{"formula": "tetragonal In5P3Bi2", "sg": "I-4m2", "xc": "MACE-MPA-0 (machine-learned potential)", "volume [Å³/atom]": 31.4}
{"formula": "tetragonal CuS", "sg": "P4_2/mmc", "case": "aluminum on the copper site (Al_Cu), 1-in-16 replacement", "xc": "DFT (LDA)", "remark": "doubtful: it includes the strain energy of another functional's geometry", "substitution energy [eV]": -1.33}
{"formula": "(10-11)-oriented Ni3Sn-type Mg0.75Cd0.25 surface", "case": "11.0 Å thick", "xc": "DFT (LDA)", "remark": "doubtful", "density of states within about 0.2 eV of the Fermi level [states/eV per atom]": 0.500}
{"formula": "(11-20)-oriented layered hexagonal AlN surface", "case": "16.5 Å thick", "xc": "DFT-PBE", "electron affinity [eV]": 2.49, "observed": "AlN (wurtzite, P63mc): electron affinity = 1.9 eV (298 K)"}
{"formula": "trigonal In6P3As2Sb", "sg": "P3m1", "case": "sulfur on the arsenic site (S_As) (site 2 of 2), 1-in-6 replacement", "xc": "DFT-PBEsol", "lattice constant a [Å]": 4.292, "lattice constant c [Å]": 20.82, "mean distance from the doped site to its 4 nearest neighbours [Å]": 2.650, "change in volume per atom [%]": 0.263}
{"formula": "15R-SiC", "case": "phosphorus on the carbon site (P_C) (site 1 of 5), 1-in-20 replacement", "xc": "PBE+D3(BJ)", "theoretical widest gap near the Fermi level [eV]": 0.899, "theoretical gap between filled and empty levels [eV]": 0.000, "observed": "undoped SiC (15R, R3m): band gap = 3.0 eV (indirect)"}
{"formula": "hexagonal W3TaS8", "sg": "P-6m2", "case": "antimony on the sulfur site (Sb_S) (site 1 of 4), 12.5% Sb doping", "xc": "DFT-PBEsol", "density of states within about 0.4 eV of the Fermi level [states/eV per atom]": 0.297}
{"formula": "monoclinic ordered Zr0.5Ti0.5Se2", "sg": "P2/m", "case": "2D slab, 2 layers thick", "xc": "revPBE", "remark": "doubtful", "density of states within about 0.2 eV of the Fermi level [states/eV per atom]": 0.167}
{"formula": "monoclinic Si5C3Ge2", "sg": "Cm", "xc": "SCAN", "remark": "doubtful: it includes the strain energy of another functional's geometry", "formation energy [eV/atom]": 0.17}
{"formula": "(1 1 0)-oriented tetragonal ZrTiCN surface", "sg": "P4/mmm", "case": "11.2 Å thick", "xc": "DFT-r2SCAN", "density of states within about 0.2 eV of the Fermi level [states/eV per atom]": 0.354}
{"formula": "rhombohedral Bi2MnTe4", "sg": "R-3m", "case": "neutral antisite bismuth on the tellurium sublattice (Bi_Te) (next to 3 Bi), supercell size: 28 atoms, reference: pure elements", "xc": "PET-OMat-S (machine-learned potential)", "remark": "doubtful: it includes the strain energy of another functional's geometry", "formation energy [eV]": 0.44}
{"formula": "trigonal AlInYN3", "sg": "P3m1", "case": "carbon on the nitrogen site (C_N) (next to 3 Al and 3 Y), 1-in-12 replacement", "xc": "MACE-MPA-0 (machine-learned potential)", "substitution energy [eV]": 2.88}
{"formula": "AlSe", "sg": "P-6m2", "xc": "r²SCAN+D3(BJ)", "lattice constant a [Å]": 3.741, "lattice constant c [Å]": 16.41}
{"formula": "1T-TiSe2", "xc": "PBE+D3(BJ)", "lattice constant a [Å]": 3.482, "lattice constant c [Å]": 5.867, "observed": "a = 3.537, c = 6 Å (C6 (CdI2 type), 298 K)"}
{"formula": "(0 1 0)-oriented monoclinic NiIrGe2 surface", "sg": "P2_1/m", "case": "7.2 Å thick", "xc": "DFT-PBE", "density of states within about 0.2 eV of the Fermi level [states/eV per atom]": 0.559}
{"formula": "beta-Si3N4", "case": "carbon on the nitrogen site (C_N) (site 2 of 2), 1-in-16 replacement", "xc": "DFT (LDA)", "remark": "doubtful: it includes the strain energy of another functional's geometry", "substitution energy [eV]": 4.39}
{"formula": "Mo2AsP", "sg": "Pmn21", "case": "(100) surface, 8.2 Å film", "xc": "DFT-PBEsol", "surface energy [J/m2]": 2.08}
{"formula": "trigonal VSSe", "sg": "P3m1", "case": "2D slab, 1 ML", "xc": "PBE+D3(BJ)", "remark": "doubtful", "formation energy [eV/atom]": -0.72}
{"formula": "ordered BiSbSe0.5S1.5Te", "case": "neutral sulfur-site vacancy (V_S) (site 1 of 3) in a sheet, supercell size: 20 atoms, reference: pure elements", "xc": "DFT-PBE", "remark": "doubtful", "formation energy [eV]": 1.19}
{"formula": "orthorhombic ordered Sn0.5Ge0.5Se", "sg": "Pmc2_1", "case": "2D slab, 3 layers thick", "xc": "DFT (LDA)", "remark": "doubtful", "electron affinity [eV]": 4.63}
{"formula": "BaThBr6", "sg": "Pmma", "case": "Y substituting for Th, 1 in 4", "xc": "DFT-r2SCAN", "remark": "doubtful: it includes the strain energy of another functional's geometry", "substitution energy [eV]": 2.25}
{"formula": "rhombohedral CdPbSSe", "sg": "R3m", "case": "neutral oxygen at an interstitial site (O_i), 28-atom supercell", "xc": "optB88-vdW", "theoretical widest gap near the Fermi level [eV]": 1.104, "theoretical gap between filled and empty levels [eV]": 1.104}
{"formula": "rhombohedral ordered Mg0.5Zn0.5Se", "sg": "R-3m", "case": "phosphorus on the selenium site (P_Se), 1-in-26 replacement", "xc": "r²SCAN+rVV10", "remark": "doubtful: it includes the strain energy of another functional's geometry", "substitution energy [eV]": 2.37}
{"formula": "L12 AlCu3", "sg": "Pm-3m", "xc": "DFT-r2SCAN", "density of states within about 0.4 eV of the Fermi level [states/eV per atom]": 0.285, "energy of mixing from Cu and Al in the Fm-3m structure [meV/atom]": -190.4}
{"formula": "hexagonal Al5Mo", "sg": "P6_322", "case": "neutral antisite aluminum on the molybdenum sublattice (Al_Mo), 48-atom host supercell, Mo-rich regime", "xc": "DFT-r2SCAN", "remark": "doubtful", "formation energy [eV]": 3.06}
{"formula": "hexagonal Hf3Mg2O8", "sg": "P6_3mc", "case": "indium on the magnesium site (In_Mg) (4-fold site), 1-in-4 replacement", "xc": "mBJ", "theoretical widest gap near the Fermi level [eV]": 3.799, "theoretical gap between filled and empty levels [eV]": 0.543}
{"formula": "defect chalcopyrite In2CdTe4", "case": "gallium on the cadmium site (Ga_Cd), 1-in-5 replacement", "xc": "DFT-PBE", "theoretical widest gap near the Fermi level [eV]": 0.791, "theoretical gap between filled and empty levels [eV]": 0.000, "observed": "undoped In2CdTe4 (I-4): band gap = 1.26 eV"}
{"formula": "GaSe", "sg": "P-6m2", "case": "sheet, 2 layers", "xc": "PET-OMat-S+D3(BJ) (machine-learned potential)", "cleavage energy [J/m2]": 0.30}
{"formula": "MoReS2Te2", "sg": "Imm2", "case": "W substituting for Mo, 1 in 4", "xc": "DFT-r2SCAN", "density of states within about 0.4 eV of the Fermi level [states/eV per atom]": 0.387}
{"formula": "(0001)-oriented Ru surface", "case": "12.9 Å thick", "xc": "DFT-PBE", "density of states within about 0.2 eV of the Fermi level [states/eV per atom]": 1.035}
{"formula": "LiGaCl4", "sg": "C2/m", "case": "sheet, 1 layer", "xc": "PET-OMAD-S+D3(BJ) (machine-learned potential)", "cleavage energy [J/m2]": 0.27}
{"formula": "rhombohedral Bi2Te2Se", "sg": "R-3m", "case": "2D slab, 3 layers thick", "xc": "PBE+D3(BJ)", "electron affinity [eV]": 4.62}